{"compound": "strontium magnesium titanium oxide SrMg2Ti2O7", "space_group": "Cm", "method": "GGA-PBEsol", "remark": "doubtful: it relaxed to a cell whose proportions differ from the given one's by over 8%", "volume [Å3/atom]": 11.1}
{"compound": "Si2CGe", "space_group": "Pmc21", "system": "-1% equibiaxial strain in (100)", "method": "r²SCAN", "a [Å]": 3.454, "b-axis length [Å]": 6.032, "unit-cell parameter c [Å]": 5.666, "ρ_calc [g cm⁻³]": 3.962, "⟨dNN⟩ [Å]": 2.026, "shortest C–neighbor distance in the first coordination shell [Å]": 1.903}
{"compound": "chalcopyrite CuGaSe2", "space_group": "I-42d", "system": "+0.8% biaxial strain in the (110) plane", "method": "GGA-PBEsol", "volume [Å3/atom]": 21.9, "observed": "unstrained CuGaSe2 (I-42d): volume = 21.76 Å³/atom (293 K, diffraction)"}
{"compound": "hafnium aluminum carbide Hf5AlC2", "space_group": "P-6m2", "method": "GGA-PBEsol", "calculated energy gap [eV]": 0.00}
{"compound": "zinc molybdenum oxide ZnMoO3", "space_group": "R-3", "method": "HSE", "calculated energy gap [eV]": 0.00}
{"compound": "Ag3HfBr7", "space_group": "Cm", "method": "SevenNet-l3i5 (machine-learned potential)", "remark": "without LO-TO splitting", "highest-frequency Γ mode without LO–TO splitting [1/cm]": 214}
{"compound": "tungsten molybdenum vanadium oxide WMo2VO8", "space_group": "P2/m", "method": "PBEsol+DMFT", "largest persistent d-electron local moment in the paramagnet [μ_B]": 1.615, "largest instantaneous d-shell magnetic moment [μ_B]": 2.152}
{"compound": "hafnium titanium nitride HfTi4N", "space_group": "C2/c", "method": "PET-MAD-S 1.6 (machine-learned potential)", "E_f [eV/atom]": -0.71}
{"compound": "hafnium tantalum carbide Hf5TaC6", "space_group": "C2/m", "method": "GGA-PBEsol", "E_f [eV/atom]": -0.99}
{"compound": "MgSc2CSn", "space_group": "P4/mmm", "method": "MACE-MPA-0 (machine-learned potential)", "E_f [eV/atom]": -0.58}
{"compound": "CsRbNbCl4Br2", "space_group": "I-4m2", "system": "-3% uniaxial strain along [001]", "method": "r²SCAN-L", "density of states N(E) averaged over approximately EF ± 0.2 eV [states/eV per atom]": 1.276}
{"compound": "KScC2O6", "space_group": "R-3", "method": "r²SCAN", "E_f [eV/atom]": -2.30}
{"compound": "Mg2Zn5S4Se3", "space_group": "R3m", "method": "GGA-PBEsol", "mh* (harmonic average over directions) [m_e]": 0.388}
{"compound": "intermetallic W2Co3Cu", "space_group": "R-3m", "system": "in the Nb2Co3Cu lattice", "method": "GGA-PBEsol", "bulk modulus B0 [GPa]": 223}
{"compound": "bcc Ta", "method": "GGA-PBEsol", "density of states N(E) averaged over approximately EF ± 0.2 eV [states/eV per atom]": 1.330, "average Fermi velocity [10⁵ m/s]": 6.051}
{"compound": "intermetallic Mo2IrCo", "space_group": "P4/mmm", "method": "vdW-DF-cx", "calculated energy gap [eV]": 0.00}
{"compound": "As2SeS2O2", "space_group": "C2/c", "method": "MACE-MPA-0+D3(BJ) (machine-learned potential)", "volume [Å3/atom]": 18.5}
{"compound": "Heusler FeCo2Ga", "system": "pressurized to 1.5 GPa", "method": "BEEF-vdW", "magnetic moment per atom [Bohr magnetons per atom]": 1.25, "observed": "FeCo2Ga (Fm-3m) at ambient pressure: saturation moment per atom = 1.29 μB"}
{"compound": "Ag2SiTe3", "space_group": "Imm2", "system": "+1.5% uniaxial deformation along [100]", "method": "HSEsol", "calculated energy gap [eV]": 0.00}
{"compound": "lithium cobalt nitride Li4CoN2", "space_group": "Immm", "method": "GGA-PBEsol", "lowest optical phonon frequency at Γ (imaginary shown as negative) [1/cm]": 181.2}
{"compound": "Sn2Pb2SeTe3", "space_group": "P3m1", "method": "rev-vdW-DF2", "ρ_calc [g cm⁻³]": 5.825, "⟨dNN⟩ [Å]": 2.931, "a [Å]": 4.171, "unit-cell parameter c [Å]": 21.07, "average Pb-site bond length (3 nearest neighbors) [Å]": 2.914}
{"compound": "rubidium aluminum fluoride Rb3AlF6", "space_group": "I4/mmm", "method": "HSE", "calculated lowest direct band-gap energy E_dir [eV]": 7.568}
{"compound": "CrSeBr", "space_group": "C2/m", "system": "in the CrTeBr lattice", "method": "PBEsol+DMFT", "largest persistent d-electron local moment in the paramagnet [μ_B]": 3.342, "largest instantaneous d-shell magnetic moment [μ_B]": 3.530}
{"compound": "cesium thallium scandium chloride Cs2TlScCl6", "space_group": "P4/mmm", "method": "rev-vdW-DF2", "E_f [eV/atom]": -1.95}